Calculated properties

Task: estimate the MACE-MPA-0 (machine-learned potential) result for As2CaCd2 in No. 164 (-1.5% biaxial strain parallel to (0001)) (remark: without LO-TO splitting).
Answer: highest zone-center phonon 166 cm⁻¹

Task: estimate the PBE0@PBE result for Mo4SSe7 in Pm.
Answer: theoretical band gap 2.0 eV

Task: estimate the LDA result for Hf2O8TiZr in No. 25 (at p = 1.5 GPa).
Answer: hole mass (harmonic mean over directions) 1.585 m_e

Q: What does MACE-MPA-0+D3(BJ) (machine-learned potential) give for 2H-S2Sn in No. 164 (remark: without LO-TO splitting)?
A: The highest zone-center phonon is 320 cm⁻¹.
In the lab, it shows a highest zone-centre phonon of 339 cm⁻¹ (single crystal, room-temperature far-infrared reflectivity).

Task: estimate the PBE result for C2GaV in No. 156 ([0001] axis strained uniaxially by +1.5%).
Answer: density of states within about 0.2 eV of the Fermi level 0.285 states/eV per atom

Task: estimate the PET-MAD-S 1.6 (machine-learned potential) result for N3TiZr2 in No. 10.
Answer: formation energy -1.9 eV per atom

Task: estimate the r2SCAN result for O8Si3Sn in No. 65 (at the lattice parameters of GeSi3O8).
Answer: theoretical smallest direct gap 5.311 eV

Q: What does r2SCAN give for GaInO3 in C2/m (remark: doubtful)?
A: The hole mass (harmonic mean over directions) is 0.849 m_e.

Task: estimate the GFN1-xTB (tight binding) result for face-centered cubic Pd (at p = 7.5 GPa).
Answer: volume 15 Å³ per atom
In experiments on Pd (Fm-3m) at ambient pressure, the volume is 14.71 Å³/atom (diffraction).

Q: What does PBE give for CdHgS4Zn2 in No. 8 (-1.2% biaxial strain parallel to (010))?
A: The volume is 23 Å³ per atom.

Q: What does PBE give for Al3Sn in No. 65 (remark: doubtful)?
A: The mean Fermi velocity is 11.09 10⁵ m/s.

Task: estimate the PBEsol result for corundum-type In2O3 (under biaxial strain of -2.4% in the (0001) plane, other dimensions fixed).
Answer: electron effective mass 0.18 electron masses
Measurements on unstrained In2O3 (cubic, Ia-3) find an electron mass of 0.3 m_e.